DFT results

Compound, Space group, System, experiment, Functional, Cell volume per atom [Å³ per atom]
β-tin nitride, -, +3% (0001) biaxial strain, -, r²SCAN+D3(BJ), 17.2
Sc2Ni3Ge5, Ibam, -, -, DFT (PBE), 15.8
rhombohedral Cs2CdSe2O6, R-3m, -, "volume 18.52 Å³/atom (298 K, diffraction)", r2SCAN meta-GGA, 18.8
Eu2SeTe, R-3m, +1.6% biaxial strain in the (0001) plane, -, DFT (PBE), 31.9
trigonal CSi5, P-3m1, -, -, PET-OMAD-S (machine-learned potential), 16.5
orthorhombic CrTaS4, Cmmm, uniaxial [010] strain of -1.5%, -, MACE-MPA-0 (machine-learned potential), 19.0
hexagonal tungsten disulfide (WS2), P6_3/mmc, -2.4% (0001) biaxial strain, unstrained WS2 (P63/mmc): volume 17.68 Å³/atom (diffraction), optB86b-vdW, 17.3
perovskite-type LaRh3B, -, -, volume 15.42 Å³/atom (diffraction), DFT (PBEsol), 15.2
PdNi3Si8, Cmmm, -, -, DFT (PBEsol), 13.8
monoclinic ordered In0.25Ga0.25Al0.5As0.25Sb0.75, Pm, uniaxial [010] strain of +1%, -, DFT (PBEsol), 28.7
CuAl2-type AgIn2, -, -, volume 22.17 Å³/atom (diffraction), DFT (PBE), 23.7
aluminum arsenide (AlAs), -, -4.5% (110) biaxial strain, unstrained AlAs (F-43m): volume 22.67 Å³/atom (diffraction), DFT (PBE), 22.2